DFT results

compound  symmetry  functional  result  measured
InTe  Fm-3m  PBEsol, quasi-harmonic to first order  αL (directional mean, 300 K, PBEsol) 20.1 ppm/°C; PBEsol Grüneisen parameter γ at 300 K 2.01; isochoric thermal pressure coefficient at 300 K calculated with the PBEsol functional 2.84 MPa/K  -
Heusler Pd2HfAl  -  PBEsol, quasi-harmonic to first order  αL (directional mean, 300 K, PBEsol) 12.6 ppm/°C; PBEsol mean coefficient of linear thermal expansion (CLTE) between 300 and 1000 K 12.9 ppm/°C; PBEsol Grüneisen parameter γ at 300 K 2.55  linear thermal expansion coefficient = 14 10⁻⁶/K (cubic Heusler, 293 to 723 K, high-temperature powder x-ray diffraction)